Simulation summary

When tetragonal iridium platinum germanide IrPtGe4 (P4/mmm) is calculated with MACE-MPA-0 (machine-learned potential), the energy of formation is -0.29 eV per atom.
We ran r2SCAN on rhombohedral manganese platinum bromide MnPtBr6 (R-3) (remark: not the ground state; doubtful) and found that its hole mass (harmonic mean over directions) is 2.606 m_e.
We ran optB88-vdW on tetragonal NbRb2SeCl5 (I4mm) and found that its elastic constant C13 is 15.32 GPa, its elastic constant C33 is 27.42 GPa, its elastic constant C44 is 12.24 GPa, its Poisson's ratio (Hill average) is 0.285, its longitudinal speed of sound in a polycrystal is 3.082 km/s and its transverse speed of sound in a polycrystal is 1.690 km/s.
We ran PET-MAD-S 1.6 (machine-learned potential) on trigonal francium potassium silver telluride FrKAg2Te2 (P-3m1) (remark: without LO-TO splitting) and found that its top optical phonon is 130 cm⁻¹.
We ran BLYP on cubic ScRhZn4 intermetallic (F-43m) and found that its hole mass (harmonic mean over directions) is 0.134 m_e, its shear modulus (Hill average) is 60.18 GPa, its Young's modulus (Hill average) is 150.9 GPa, its elastic constant C11 is 213.7 GPa and its elastic constant C12 is 46.06 GPa.
We ran PBEsol on orthorhombic AlGa2P2As (Imm2) and found that its lowest optical phonon at the zone centre (negative if imaginary) is 93.25 cm⁻¹, its mean lattice thermal conductivity at 300 K is 36.32 W/(m K) and its mean lattice thermal conductivity at 300 K with a single isotope of each element is 37.13 W/(m K).
When Cd2MgS2Te (I-4m2) is calculated with r²SCAN+rVV10, the mean electron mass is 0.16 electron masses.
When HfIrRhIn (I-4m2) is calculated with r2SCAN, the energy of formation is -0.82 eV per atom.
We ran DD-RSH-CAM on MgHg2Zn2Te5 (Imm2) and found that its computed band gap is 1.35 eV.
We ran PBEsol on CsCl-type PdLu (Pm-3m) and found that its density is 11.97 g/cm³, its mean distance to the nearest neighbour is 2.938 Å, its lattice constant a is 3.392 Å and its mean distance from the Lu site to its 8 nearest neighbours is 2.938 Å. Experimentally, it has a = 3.422 Å (diffraction).
We ran BEEF-vdW on rhombohedral cesium beryllium antimonide Cs4BeSb2 (R-3m) and found that its volume is 53.4 Å³ per atom.
When Sr2ScAuO6 (Fm-3m) is calculated with PBEsol, the energy of formation is -2.18 eV per atom.
When 2Ha-TaSe2 ([1-100] axis strained uniaxially by -0.8%) is calculated with rev-vdW-DF2, the volume is 22.5 Å³ per atom. As measured, unstrained TaSe2 (P63/mmc) has a volume of 21.58 Å³/atom (diffraction).
When BeMgSnSiP4 (I-4) is calculated with HSE06, the computed smallest direct gap is 2.086 eV.
When orthorhombic Au2Sr2AsPO8 (Amm2) is calculated with PBEsol, the energy of formation is -1.78 eV per atom.
We ran LDA on Mo2AlRh (Cmmm) (on the lattice of Mo2IrRh) and found that its density of states within about 0.2 eV of the Fermi level is 0.765 states/eV per atom and its mean Fermi velocity is 3.722 10⁵ m/s.